Computed values

HSE06 hybrid DFT run on GeSi5N8 [I-4] finished: calculated lowest direct bandgap = 5.269 eV
PBE0@PBE run on 6H-silicon carbide [No. 186], started as P63mc (form 2) finished: calculated lowest direct bandgap = 4.830 eV; vs experiment: SiC (3C, F-43m): smallest direct gap = 6.0 eV (298 K)
HSE06@PBE run on monoclinic cadmium mercury zinc selenide (CdHgZnSe3) [No. 8] finished: calculated lowest direct bandgap = 0.949 eV
HSE06 hybrid DFT run on cinnabar HgTe [P3121] finished: calculated lowest direct bandgap = 0.990 eV; vs experiment: HgTe (F-43m): band gap = 0.0 eV (300 K)
HSE06@PBE run on TaNbN2 [Imm2], +3% biaxial strain in the (001) plane finished: calculated lowest direct bandgap = 0.981 eV
DFT (PBEsol) run on rhombohedral bismuth scandium aluminum oxide (Bi2ScAlO6) [No. 146], on the lattice of Bi2FeAlO6 finished: calculated lowest direct bandgap = 2.886 eV
DFT-LDA run on cubic Pt1 S1 Te1 [No. 216] finished: calculated lowest direct bandgap = 0.730 eV
DFT-LDA run on Sb4S3SeTe2, sheet, -1.2% uniaxial strain in its plane, at right angles to a shortest lattice vector finished: calculated lowest direct bandgap = 0.877 eV
rVV10 run on tetragonal calcium cadmium oxide (CaCdO2) [No. 123] finished: calculated lowest direct bandgap = 1.027 eV; vs experiment: Cd0.5Ca0.5O (alloy, Fm-3m): optical gap = 2.83 eV
HSE06 hybrid DFT run on trigonal S1 Se9 Sn5 [No. 156] finished: calculated lowest direct bandgap = 1.397 eV
HSE06 hybrid DFT run on hexagonal boron nitride, at 3 GPa finished: calculated lowest direct bandgap = 4.544 eV; vs experiment: BN (hexagonal (h-BN), P63/mmc): smallest direct gap = 6.45 eV (film, doped, 300 K, photocurrent excitation spectroscopy)
r2SCAN meta-GGA run on orthorhombic As1 Hg1 I2 N1 [No. 38], at 1.5 GPa finished: calculated lowest direct bandgap = 1.463 eV
DFT (PBEsol) run on monoclinic cadmium mercury zinc telluride (CdHgZn3Te5) [No. 8], +3% uniaxial strain along [001] finished: calculated lowest direct bandgap = 0.467 eV
HSE06@PBE run on trigonal Cd1 Mg1 S1 Se1 [No. 156] finished: calculated lowest direct bandgap = 2.206 eV
PBE+D3 run on Bi2O2Se [I4/mmm] finished: calculated lowest direct bandgap = 1.416 eV
DFT (PBE) run on trigonal lead cadmium sulfide (PbCdS2) [No. 156], at 1.5 GPa finished: calculated lowest direct bandgap = 1.875 eV
PBE0@PBE run on tetragonal lanthanum yttrium aluminum oxide (LaYAl2O6) [No. 123], at 5 GPa finished: calculated lowest direct bandgap = 6.082 eV
PBE0 run on trigonal Ge1 Si1 [No. 156] finished: calculated lowest direct bandgap = 1.849 eV
HSE06 hybrid DFT run on CuSbS2 [C2/c] finished: calculated lowest direct bandgap = 1.882 eV; vs experiment: CuSbS2 (Pnma): smallest direct gap = 1.6 eV (300 K, optical absorption)
r2SCAN meta-GGA run on TiGeSiN4 [Pm] finished: calculated lowest direct bandgap = 2.696 eV
DFT (PBEsol) run on tetragonal scandium niobate (ScNbO4) [No. 115] finished: calculated lowest direct bandgap = 2.184 eV; vs experiment: ScNbO4 (monoclinic wolframite-type, P2/c): band gap = 4.8 eV (powder, UV-vis diffuse reflectance)
HSEsol run on monoclinic nickel diphosphide, +1.6% biaxial strain in the (100) plane (remark: doubtful: the k-points may have missed a band edge, or a crossing of bands) finished: calculated lowest direct bandgap = 1.273 eV; vs experiment: unstrained NiP2 (monoclinic, C2/c): band gap = 0.5 eV (polycrystal, thermal gap, extrapolated to 0 K, resistivity versus temperature)
GW (G0W0 from PBE) run on Janus SnSSe, -0.5% biaxial strain in the (0001) plane finished: calculated lowest direct bandgap = 1.958 eV
vdW-DF-cx run on monoclinic Ge6 Si5 Sn1 [No. 8], +2.4% uniaxial strain along [100] (remark: doubtful: the gap is so narrow that the bands may be crossed or inverted) finished: calculated lowest direct bandgap = 0.282 eV